DFT-r2SCAN run on tetragonal Fe7 Ir1(101) surface (P4/mmm, tetragonal), terminated by half a plane of Fe over 2 Fe and FeIr finished: work function φ = 3.9 eV
DFT-r2SCAN run on La2Pd3AuSn2 (P3m1), (0001) surface, ending in Sn over Pd finished: work function φ = 4.5 eV
DFT-r2SCAN run on hexagonal Cr6 P4 U1(0001) surface (P-6m2, hexagonal), terminated by Cr3P3 over UCr3P finished: work function φ = 4.6 eV
DFT-r2SCAN run on YBi12O20 (I23), (111) surface, ending in Bi3O7 over 3 O finished: work function φ = 5.5 eV
DFT-r2SCAN run on L10 TiGa(001) surface, terminated by Ga over Ti finished: work function φ = 4.2 eV
DFT-r2SCAN run on omega-phase titanium(0001) surface, terminated by half a plane of Ti over 2 Ti finished: work function φ = 3.6 eV [observed: Ti (P63/mmc): work function 4.45 eV ((0001) face)]
DFT-r2SCAN run on Ruddlesden-Popper Sr2CoO4(101) surface, terminated by half a plane of O over CoO finished: work function φ = 5.9 eV
DFT-r2SCAN run on orthorhombic Ag3 Ba1 Sr1(021) surface (Cmcm, orthorhombic), terminated by BaAg over Ag finished: work function φ = 2.7 eV
DFT-r2SCAN run on Sc2Rh5AlB2 (P4/mbm), (100) surface, ending in B over Rh finished: work function φ = 5.0 eV
DFT-r2SCAN run on hexagonal Al1 C1 Mn2(10-11) surface (P63/mmc, hexagonal), terminated by Mn over C finished: work function φ = 4.2 eV
DFT-r2SCAN run on YMgCu2 (P63/mmc), (10-10) surface, ending in 2 Mg over YCu2 finished: work function φ = 3.4 eV
DFT-r2SCAN run on tetragonal Ag3 Ga4 In1 La2(001) surface (P-4m2, tetragonal), terminated by half a plane of La over Ag finished: work function φ = 2.5 eV
DFT-r2SCAN run on tetragonal Si2 Te1 Zr5(110) surface (I4/mcm, tetragonal), terminated by half a plane of Zr over Si finished: work function φ = 3.7 eV
DFT-r2SCAN run on orthorhombic Fe1 Mn1 Sc1(101) surface (Imma, orthorhombic), terminated by MnFe2 over Sc finished: work function φ = 4.2 eV
DFT-r2SCAN run on tetragonal In2 N1 Ti6(110) surface (I4/mmm, tetragonal), terminated by Ti2In2 over Ti4N finished: work function φ = 4.2 eV
DFT-r2SCAN run on tetragonal Co4 Fe3 Ga1(001) surface (P4/mmm, tetragonal), terminated by FeGa over 2 Co finished: work function φ = 4.1 eV
DFT-r2SCAN run on tetragonal Ag4 Cu3 F10(103) surface (I4/mmm, tetragonal), terminated by CuF over F and Ag finished: work function φ = 6.0 eV
DFT-r2SCAN run on B1 scandium monoarsenide(110) surface, terminated by half a plane of ScAs over ScAs finished: work function φ = 4.4 eV
DFT-r2SCAN run on monoclinic B4 Ti3 W1(001) surface (Pm, monoclinic), terminated by Ti over B, B and W finished: work function φ = 2.5 eV
DFT-r2SCAN run on tetragonal Ba1 Ni2 P4(211) surface (I4/mmm, tetragonal), terminated by NiP over BaP2 finished: work function φ = 3.9 eV
DFT-r2SCAN run on monoclinic Co2 N1 Zr8(001) surface (C2/m, monoclinic), terminated by Zr over Zr and Co finished: work function φ = 3.0 eV
DFT-r2SCAN run on C15 ZrCo2(110) surface, terminated by ZrCo over Co finished: work function φ = 3.7 eV
DFT-r2SCAN run on monoclinic Ba2 Ga1 Sn3(001) surface (Cm, monoclinic), terminated by Sn over Ba finished: work function φ = 3.4 eV
DFT-r2SCAN run on orthorhombic La1 Pd1(110) surface (Cmcm, orthorhombic), terminated by Pd over La finished: work function φ = 3.6 eV
DFT-r2SCAN run on CoPt7 (Fm-3m), (110) surface, ending in half a plane of Pt over CoPt3 finished: work function φ = 5.2 eV
DFT-r2SCAN run on hexagonal Li2 Pt1(10-11) surface (P6/mmm, hexagonal), terminated by Li over Pt finished: work function φ = 3.1 eV
DFT-r2SCAN run on Ce5AgSn3 (P63/mcm), (0001) surface, ending in half a plane of Ce2Ag over Ce3Sn3 finished: work function φ = 2.8 eV
DFT-r2SCAN run on trigonal Cu1 Mg2 Pd3(11-20) surface (P-3m1, trigonal), terminated by Cu1 Mg2 Pd3 over Cu1 Mg2 Pd3 finished: work function φ = 4.2 eV
DFT-r2SCAN run on Y6MgIn5 (Cmmm), (001) surface, ending in half a plane of MgIn2 over 3 Y finished: work function φ = 3.8 eV
DFT-r2SCAN run on hexagonal Pt1 Si3 Y2(10-10) surface (P6/mmm, hexagonal), terminated by PtSi over 2 Si finished: work function φ = 5.0 eV
DFT-r2SCAN run on tetragonal Hf1 Pt1 Sr1(102) surface (P4/nmm, tetragonal), terminated by Hf over Pt finished: work function φ = 3.0 eV
DFT-r2SCAN run on cubic Ge12 La1 Pt4(211) surface (Im-3, cubic), terminated by Ge over LaPt2 finished: work function φ = 4.2 eV